First-principles data

As measured, KHCO3 (P21/c) has a volume of 12.80 Å³/atom (diffraction). With r²SCAN+rVV10, we obtain for kalicinite (KHCO3) a V/N of 12.1 Å³ per atom. With r²SCAN+rVV10, we obtain for MnVTe2 (P-3m1) a V/N of 23.3 Å³ per atom. With r2SCAN meta-GGA, we obtain for Cs2AgPbCl5 (Ima2) a V/N of 36.0 Å³ per atom. Experimentally, LuRuB2 (Pnma) has a volume of 11.93 Å³/atom (diffraction). With r2SCAN meta-GGA, we obtain for LuRuB2 (Pnma) a V/N of 11.9 Å³ per atom. With r2SCAN meta-GGA, we obtain for Zr2Pt (Fd-3m) a V/N of 20.8 Å³ per atom. In the lab, CaSnO3 (Pm-3m) shows a volume of 10.97 Å³/atom (diffraction). Calculations on CaSnO3 (Imma) with r2SCAN meta-GGA yield a V/N of 12.5 Å³ per atom. Calculations on AgBrCl4 (I4/mcm) with r²SCAN+rVV10 yield a V/N of 24.0 Å³ per atom. Calculations on Ag2InGaS4 (I-4) with r2SCAN meta-GGA yield a V/N of 23.1 Å³ per atom. Calculations on CaSn (Cmmm) with DFT (PBEsol) yield a V/N of 26.9 Å³ per atom. Calculations on cubic perovskite SrPdH3 with r2SCAN meta-GGA yield a V/N of 11.2 Å³ per atom. With r2SCAN meta-GGA, we obtain for BaAuH (R-3m) a V/N of 25.8 Å³ per atom. Measurements on CrO(OH) (Pmn21) find a volume of 7.70 Å³/atom (diffraction). Calculations on beta-CrO(OH) (Pmn2_1) with r²SCAN+rVV10 yield a V/N of 7.7 Å³ per atom.